{"compound": "orthorhombic ScHf2Nb", "space_group": "Pmm2", "system": "-1.5% (001) biaxial strain", "method": "DFT-PBE", "D(E) averaged from about 0.2 eV below to about 0.2 eV above EF [states/eV per atom]": 0.976, "average Fermi velocity [10⁵ m/s]": 2.827, "energy difference ΔE with respect to the unstrained lattice [meV atom⁻¹]": 5.537, "⟨σ∥⟩ (tension positive) [GPa]": -2.636}
{"compound": "MoTeO6", "space_group": "Pmn21", "method": "r²SCAN+rVV10", "remark": "doubtful: the average over energy may be far from the value at the Fermi level itself, and can even change the other way", "D(E) averaged from about 0.4 eV below to about 0.4 eV above EF [states/eV per atom]": 0.144}
{"compound": "titanite (CaTiSiO5)", "space_group": "C2/c", "experiment": "volume 11.43 Å³/atom (diffraction)", "method": "DFT-PBEsol", "volume per atom [Å^3/atom]": 12}
{"compound": "tetragonal LaMn2Ge2", "space_group": "I4/mmm", "system": "+2.25% [001]/[100] shear strain", "method": "PET-OMat-S (machine-learned potential)", "energy difference ΔE with respect to the unstrained lattice [meV atom⁻¹]": 2.158, "tangential stress [GPa]": 1.664}
{"compound": "Nb2CrSe4", "space_group": "C2/m", "system": "+2% uniaxial strain along [100]", "method": "DFT-PBEsol", "remark": "doubtful", "computed electronic band gap [eV]": 0.0}
{"compound": "monoclinic MgZn5S3Se3", "space_group": "Pm", "method": "MACE-MPA-0 (machine-learned potential)", "remark": "without LO-TO splitting", "ω_max(Γ) [cm-1]": 336}
{"compound": "tetragonal Ba2ZrSi2O8", "space_group": "P4bm", "system": "+3% (001) biaxial strain, out-of-plane dimension fixed", "method": "PET-MAD-S 1.6 (machine-learned potential)", "energy difference ΔE with respect to the unstrained lattice [meV atom⁻¹]": 21.38, "⟨σ∥⟩ (tension positive) [GPa]": 7.086}
{"compound": "tetragonal Y2Ti2O5S2", "space_group": "I4/mmm", "system": "at 12 GPa", "experiment": "Y2Ti2O5S2 (Ruddlesden-Popper type layered perovskite, tetragonal, I4/mmm) at ambient pressure: band gap 1.9 eV (powder, UV-vis diffuse reflectance spectroscopy)", "method": "DFT-PBEsol", "computed electronic band gap [eV]": 0.7}
{"compound": "rhombohedral InGaPAs", "space_group": "R3m", "system": "-2% (0001) biaxial strain", "method": "PET-OMat-S (machine-learned potential)", "energy difference ΔE with respect to the unstrained lattice [meV atom⁻¹]": 8.519, "⟨σ∥⟩ (tension positive) [GPa]": -2.810}
{"compound": "LiSnSb", "space_group": "Cmc21", "method": "PET-OMAD-S (machine-learned potential)", "softest optical mode frequency at q = 0 (negative if unstable) [cm-1]": 43.71}
{"compound": "La2FeRh2Zn", "space_group": "Pnma", "method": "DFT-PBE", "formation energy [eV/atom]": -0.4}
{"compound": "Hf2ZrTiO8", "space_group": "P-4m2", "method": "DFT (r2SCAN)", "remark": "doubtful: it includes the strain energy of another functional's geometry", "formation energy [eV/atom]": -3.7}